{"formula": "tetragonal Ti3Zn2Ga", "sg": "No. 123", "case": "-0.75% biaxial strain parallel to (001)", "xc": "HISS", "remark": "without LO-TO splitting", "top zone-centre optical mode [1/cm]": 260}
{"formula": "orthorhombic AlBP2", "sg": "No. 31", "case": "uniaxial ε_[001] = +2.4%, ε⊥ = 0", "xc": "LDA", "strain energy [meV per atom]": 6.118, "stress along the uniaxial loading direction (positive for tension) [GPa]": 5.311}
{"formula": "hexagonal InGaSSe", "sg": "No. 186", "xc": "HSE06+D3(BJ)", "calculated Eg (direct) [eV]": 1.489}
{"formula": "tetragonal Ta8Al", "sg": "No. 139", "case": "+0.5% biaxial strain parallel to (001)", "xc": "r2SCAN+SOC", "atomic volume [Å³ per atom]": 17.9}
{"formula": "orthorhombic Sc4AsTe3", "sg": "No. 65", "xc": "r2SCAN", "DOS near EF (about ±0.2 eV) [states/eV per atom]": 0.560, "Hill shear modulus [GPa]": 41.23, "Hill Young's modulus EH [GPa]": 103.5, "polycrystalline Poisson's ratio ν (Hill average)": 0.256, "aggregate compressional wave velocity VP [km s⁻¹]": 4.812, "polycrystalline shear wave velocity [km s⁻¹]": 2.757}
{"formula": "zinc blende aluminium arsenide", "case": "-1% biaxial strain parallel to (111)", "xc": "GFN1-xTB (tight binding)", "atomic volume [Å³ per atom]": 21.4, "experimental value": "unstrained AlAs (F-43m): volume = 22.67 Å³/atom (diffraction)"}
{"formula": "antiperovskite Ca3SnO", "case": "+1.5% biaxial strain parallel to (111)", "xc": "optB88-vdW", "remark": "without LO-TO splitting", "top zone-centre optical mode [1/cm]": 290}
{"formula": "tetragonal Y3Fe2In", "sg": "No. 123", "xc": "TASK", "total magnetic moment per atom [μB per atom]": 0.60}
{"formula": "rhombohedral HgInBiSe", "sg": "No. 160", "xc": "r2SCAN", "density [g/cc]": 7.274, "avg. NN distance rNN [Å]": 2.731, "unit-cell parameter a [Å]": 4.636, "c-axis length [Å]": 22.20, "average nearest-neighbor distance at the 4-coordinate Bi site [Å]": 2.860}
{"formula": "PbTiO3", "sg": "R3c", "xc": "HSE06", "calculated VBM–CBM gap [eV]": 3.28}
{"formula": "ScPt2Si2", "sg": "I4/mmm", "xc": "r2SCAN", "atomic volume [Å³ per atom]": 16.1}
{"formula": "monoclinic AgAuNi10", "sg": "No. 12", "xc": "r2SCAN", "remark": "doubtful", "ΔHf [eV atom⁻¹]": 0.13}
{"formula": "tetragonal Lu2ScInN4", "sg": "No. 123", "xc": "PET-MAD-S 1.6 (machine-learned potential)", "elastic constant C44 [GPa]": 145.2, "polycrystalline Poisson's ratio ν (Hill average)": 0.187, "aggregate compressional wave velocity VP [km s⁻¹]": 6.259, "polycrystalline shear wave velocity [km s⁻¹]": 3.884, "Debye temperature ΘD from the average sound velocity [K]": 547.9}
{"formula": "monoclinic Cu2Al2Te3Se", "sg": "No. 5", "xc": "PET-MAD-S 1.6 (machine-learned potential)", "Debye temperature ΘD from the average sound velocity [K]": 245.0}
{"formula": "tetragonal NaCdP", "sg": "No. 129", "xc": "PBEsol", "remark": "doubtful: the gap is so narrow that the bands may be inverted", "hole effective mass mh* harmonically averaged over directions [m_0]": 0.090}
{"formula": "monoclinic Ag2HgCl2Br2", "sg": "No. 5", "xc": "PBEsol", "softest optical mode frequency at q = 0 (negative if unstable) [1/cm]": 20.57}
{"formula": "rhombohedral InGa3P4", "sg": "No. 160", "case": "lattice fixed to that of InGa3As4", "xc": "PBEsol", "softest optical mode frequency at q = 0 (negative if unstable) [1/cm]": 54.75}
{"formula": "LiYTe2", "sg": "P4/mmm", "xc": "MN15-L", "remark": "doubtful: the gap is so narrow that the bands may be crossed or inverted", "calculated Eg (direct) [eV]": 0.100}
{"formula": "rhombohedral HIrSSe", "sg": "No. 160", "xc": "LDA", "calculated VBM–CBM gap [eV]": 1.26}
{"formula": "monoclinic strontium metavanadate (SrV2O6)", "sg": "No. 12", "case": "+2.4% biaxial strain in (010), no Poisson relaxation", "xc": "r2SCAN+D3(BJ)", "static dielectric constant ε0": 19.6}
{"formula": "Nb2Pd3", "sg": "Immm", "case": "+1.5% uniaxial strain along [010]", "xc": "r2SCAN", "DOS near EF (about ±0.2 eV) [states/eV per atom]": 0.696, "strain energy [meV per atom]": 1.809, "stress along the uniaxial loading direction (positive for tension) [GPa]": 2.376}
{"formula": "tetragonal copper aluminium diselenide (CuAlSe2)", "sg": "No. 84", "case": "+0.75% biaxial strain parallel to (001)", "xc": "SOGGA", "atomic volume [Å³ per atom]": 24.2, "experimental value": "unstrained CuAlSe2 (I-42d): volume = 21.54 Å³/atom (diffraction)"}
{"formula": "BaSrPdGa", "sg": "R3m", "xc": "HSE06", "DOS near EF (about ±0.2 eV) [states/eV per atom]": 0.839, "Fermi-surface average of vF [10⁵ m/s]": 3.951}
{"formula": "Ga2Al2Te5Se", "sg": "P1", "xc": "HSE06", "average bond length from Te to its 2 closest atoms [Å]": 2.638}
{"formula": "AgRhSe2", "sg": "R3m", "case": "on the lattice of KRhSe2", "xc": "r2SCAN", "avg. NN distance rNN [Å]": 2.643, "average nearest-neighbor distance at the 16-coordinate Ag site [Å]": 3.715}
{"formula": "rhombohedral YCd2PO6", "sg": "No. 148", "xc": "PBEsol", "static dielectric constant ε0": 32.2}
{"formula": "rhombohedral RbKH2", "sg": "No. 160", "xc": "SevenNet-0 (machine-learned potential)", "ΔHf [eV atom⁻¹]": -0.19}
{"formula": "rhombohedral YPdZn4", "sg": "No. 160", "xc": "LAK", "remark": "doubtful: it includes the strain energy of another functional's geometry", "ΔHf [eV atom⁻¹]": -0.35}
{"formula": "InAl3As2Sb2", "sg": "Pm", "xc": "PET-OMAD-S (machine-learned potential)", "ΔHf [eV atom⁻¹]": -0.22}
{"formula": "triclinic Ca2AsP3N8", "sg": "No. 1", "xc": "PBEsol", "static dielectric constant ε0": 11.7}
{"formula": "rhombohedral potassium azide (KN3)", "sg": "No. 166", "xc": "r2SCAN+D3(BJ)-ATM", "atomic volume [Å³ per atom]": 19.9, "experimental value": "KN3 (I4/mcm): volume = 16.62 Å³/atom (diffraction)"}
{"formula": "trigonal Al6P5Sb", "sg": "No. 156", "xc": "r2SCAN", "density [g/cc]": 2.774, "avg. NN distance rNN [Å]": 2.397, "unit-cell parameter a [Å]": 3.942, "c-axis length [Å]": 19.51, "average nearest-neighbor distance at the 4-coordinate Al site [Å]": 2.425}